Simulation summary

According to WC, substitutional Zn on the Ag site (ZnAg) (site 3 of 4) in AgAl intermetallic in Pm (12.5% Zn-doped, under +1.5% (001) epitaxial strain) (remark: doubtful: differences from other cells or methods may come from unequal k-meshes, smearings or other settings) has a mean density of states in a window of roughly ±0.4 eV centred on E$_F$ of 0.347 states/eV per atom.

At the DFT-PBEsol level, Ga$_4$N$_3$As in Cm shows a mean density of states in a window of roughly ±0.4 eV centred on E$_F$ of 0.070 states/eV per atom.

At the DFT (LDA) level, a neutral missing Pt atom (VPt) (next to 6 Te) in PtSTe in P$\bar{3}$m1 (24-atom supercell) shows a mean density of states in a window of roughly ±0.4 eV centred on E$_F$ of 0.306 states/eV per atom.

At the DFT (LDA) level, In$_3$Te$_4$ (indium telluride) in R$\bar{3}$m shows a mean density of states in a window of roughly ±0.4 eV centred on E$_F$ of 0.293 states/eV per atom.

According to AM05, substitutional F on the O site ($\mathrm{F_{O}}$) (next to 1 Ir and 2 Nb) in Ir$_2$NbVO$_8$ (iridium niobium vanadium oxide) in Pmmm (substituted fraction x = 1/16) has a mean density of states in a window of roughly ±0.4 eV centred on E$_F$ of 0.435 states/eV per atom, a spin polarization near E$_F$ of 26.08 %, a net spin magnetisation per cell of 1.196 μ_B and a highest spin moment of any atom of 0.789 μ_B.

At the DFT-r2SCAN level, CaBe2Ge2-type ThNi$_2$P$_2$ shows a mean density of states in a window of roughly ±0.4 eV centred on E$_F$ of 0.394 states/eV per atom.

According to PW91, CaCu5-type SrCu5 in P6/mmm has a mean density of states in a window of roughly ±0.4 eV centred on E$_F$ of 0.412 states/eV per atom.

According to DFT-r2SCAN, a neutral missing Si atom (VSi) (next to 4 Ir, 2 Si and 3 Ti) in TiIrSi$_2$ (titanium iridium silicide) in Pmc2$_1$ (32-atom supercell) has a mean density of states in a window of roughly ±0.4 eV centred on E$_F$ of 0.546 states/eV per atom.

At the DFT-r2SCAN level, Nb substituting for Ta in a sheet of TaMoSe4 (25% Nb) (remark: doubtful) shows a mean density of states in a window of roughly ±0.4 eV centred on E$_F$ of 0.460 states/eV per atom.

At the DFT-PBEsol level, a neutral native C interstitial ($\mathrm{C_{i}}$) in Nb$_2$CN in R$\bar{3}$m (28-atom supercell) shows a mean density of states in a window of roughly ±0.4 eV centred on E$_F$ of 0.337 states/eV per atom.

At the AM05 level, Mo shows a mean density of states in a window of roughly ±0.4 eV centred on E$_F$ of 0.647 states/eV per atom, a direction-averaged Drude plasma frequency of 8.479 eV and a product of resistivity and electron mean free path, averaged over directions of 6.144 10⁻¹⁶ Ω m². Measurements on it find a plasma energy of 7.46 eV (by Drude fit to optical constants). Measurements on Mo (Im-3m) find a product of resistivity and mean free path of 7.7 10⁻¹⁶ Ω m² (film, 295 K, by Fuchs' model, Fuchs-Sondheimer fit of resistivity against thickness).

According to DFT (LDA), LaFeO$_3$ (lanthanum iron oxide) in Pm$\bar{3}$m has a mean density of states in a window of roughly ±0.4 eV centred on E$_F$ of 0.496 states/eV per atom, a spin polarization near E$_F$ of -64.15 %, a G$_{Hill}$ of 99.17 GPa, an aggregate Young's modulus Y (VRH) of 258.5 GPa, a single-crystal elastic constant C11 of 356.9 GPa and a single-crystal elastic constant C12 of 150.2 GPa. Measurements on LaFeO3 (Pnma) find a Young's modulus of 213 GPa (ceramic).

At the DFT-r2SCAN level, a neutral missing Ba atom (VBa) (7-fold site) in Ba$_7$Ga$_4$As$_9$ (barium gallium arsenide) in Pmmn (40-atom supercell) shows a mean density of states in a window of roughly ±0.4 eV centred on E$_F$ of 0.245 states/eV per atom.

At the WC level, substitutional O on the N site (ON) (next to 6 Zr) in Zr$_4$NbN$_5$ (zirconium niobium nitride) in C2/m (10% O doping) (remark: doubtful: the cells may differ in a second way, such as a distortion that only some of them made, so their differences needn't come from the stated change) shows a mean density of states in a window of roughly ±0.4 eV centred on E$_F$ of 0.311 states/eV per atom.

At the revPBE level, Mg$_2$BiSbN$_4$ in I$\bar{4}$m2 shows a mean density of states in a window of roughly ±0.4 eV centred on E$_F$ of 0.210 states/eV per atom.

At the DFT-PBEsol level, Hf8C5 in R-3m shows a mean density of states in a window of roughly ±0.4 eV centred on E$_F$ of 0.394 states/eV per atom.